When a neutral I-on-Na antisite in NaIn2GaI4 (P2/m) (32-atom cell) is calculated with HSE06 (remark: doubtful: the moment doesn't fit the electron count, so bands are partly filled on this k-mesh), the computed largest eigenvalue gap in the neighborhood of the Fermi level is 1.157 eV, the computed highest occupied to lowest unoccupied eigenvalue gap is 0.000 eV, the total spin moment per cell is 1 μB and the largest on-site spin moment is 0.125 μB.

When a P substitutional on N (P_{N}) (6-fold site) in barium vanadium nitride Ba2VN3 (Cmcm, orthorhombic) (1 in 18) is calculated with r²SCAN, the computed largest eigenvalue gap in the neighborhood of the Fermi level is 1.397 eV and the computed highest occupied to lowest unoccupied eigenvalue gap is 1.397 eV.

We ran M11-L on wurtzite ZnO (P63mc) and found that its computed largest eigenvalue gap in the neighborhood of the Fermi level is 1.144 eV and its computed highest occupied to lowest unoccupied eigenvalue gap is 1.144 eV. In experiments on it, the band gap is 3.3 eV (298 K).

We ran HSE06 on O3 Te1 (R-3c, rhombohedral) and found that its computed largest eigenvalue gap in the neighborhood of the Fermi level is 3.013 eV and its computed highest occupied to lowest unoccupied eigenvalue gap is 3.013 eV. Experiment gives it a band gap of 3.25 eV (VF3-type rhombohedral (phase I, beta-O3 Te1), powder).

We ran HSE06 on a neutral In-on-Al antisite (In_{Al}) (site 3 of 4) in Al4 As1 In1 P4 (Imm2, orthorhombic) (30-atom cell) and found that its computed largest eigenvalue gap in the neighborhood of the Fermi level is 2.005 eV and its computed highest occupied to lowest unoccupied eigenvalue gap is 2.005 eV.

When a Te substitutional on Si (Te_{Si}) in chalcopyrite MgSiAs2 (I-42d, tetragonal) (1 in 8) is calculated with HSE06, the computed largest eigenvalue gap in the neighborhood of the Fermi level is 0.644 eV and the computed highest occupied to lowest unoccupied eigenvalue gap is 0.355 eV. As measured, undoped MgSiAs2 (I-42d) has a band gap of 1.83 eV.

We ran r²SCAN on the strontium silver chromium selenide SrAgCrSe3 (P21/m, monoclinic) and found that its computed largest eigenvalue gap in the neighborhood of the Fermi level is 0.429 eV and its computed highest occupied to lowest unoccupied eigenvalue gap is 0.429 eV.

We ran DD-r2SCANH on tetragonal SrHfO3 (I4/mcm) and found that its computed largest eigenvalue gap in the neighborhood of the Fermi level is 6.730 eV and its computed highest occupied to lowest unoccupied eigenvalue gap is 6.730 eV. In the lab, SrHfO3 (cubic perovskite, Pm-3m) shows a band gap of 6.1 eV.

We ran HSE06 on a P substitutional on O (P_{O}) (site 2 of 3) in barium scandium oxide Ba2Sc2O5 (Pbam, orthorhombic) (1 in 20) and found that its computed largest eigenvalue gap in the neighborhood of the Fermi level is 1.988 eV, its computed highest occupied to lowest unoccupied eigenvalue gap is 1.988 eV, its total spin moment per cell is 1 μB and its largest on-site spin moment is 0.511 μB.

When S substituting for N (site 2 of 2) in MgCN2 (Pnma) (1 in 16) is calculated with PBE0, the computed largest eigenvalue gap in the neighborhood of the Fermi level is 3.144 eV, the computed highest occupied to lowest unoccupied eigenvalue gap is 3.144 eV, the total spin moment per cell is 1 μB and the largest on-site spin moment is 0.159 μB.

We ran GW (G0W0@r2SCAN) on a Ba substitutional on Y (Ba_{Y}) in yttrium scandium oxide YScO3 (Imma, orthorhombic) (1 in 6) and found that its computed largest eigenvalue gap in the neighborhood of the Fermi level is 4.446 eV and its computed highest occupied to lowest unoccupied eigenvalue gap is 0.936 eV. Experiment gives YScO3 (phase not stated) a band gap of 5.8 eV (film, co-sputtered on Ge).

When the magnesium zinc tin oxide MgZn3Sn2O8 (C2/m, monoclinic) is calculated with HSE06, the computed largest eigenvalue gap in the neighborhood of the Fermi level is 3.079 eV and the computed highest occupied to lowest unoccupied eigenvalue gap is 3.079 eV.

When tetragonal Zn3P2 is calculated with r2SCAN+D3(BJ)-ATM+SOC, the computed largest eigenvalue gap in the neighborhood of the Fermi level is 0.670 eV and the computed highest occupied to lowest unoccupied eigenvalue gap is 0.670 eV. In experiments on it, the band gap is 1.5 eV (300 K, direct).

When a neutral In monovacancy (V_{In}) (site 2 of 5) in Al3 As1 In5 P7 (R3m, rhombohedral) (64-atom cell) is calculated with vdW-DF (remark: doubtful), the computed largest eigenvalue gap in the neighborhood of the Fermi level is 0.769 eV.

We ran PBEsol+D3(BJ) on a Si substitutional on Ge (Si_{Ge}) in Be1 Ge1 Hg1 Se4 (I-4, tetragonal) (1 in 5) and found that its computed largest eigenvalue gap in the neighborhood of the Fermi level is 0.897 eV and its computed highest occupied to lowest unoccupied eigenvalue gap is 0.897 eV.

When the tungsten nitride WN2 (Fd-3m, cubic) is calculated with r2SCAN+D3(BJ), the computed largest eigenvalue gap in the neighborhood of the Fermi level is 0.971 eV and the computed highest occupied to lowest unoccupied eigenvalue gap is 0.971 eV.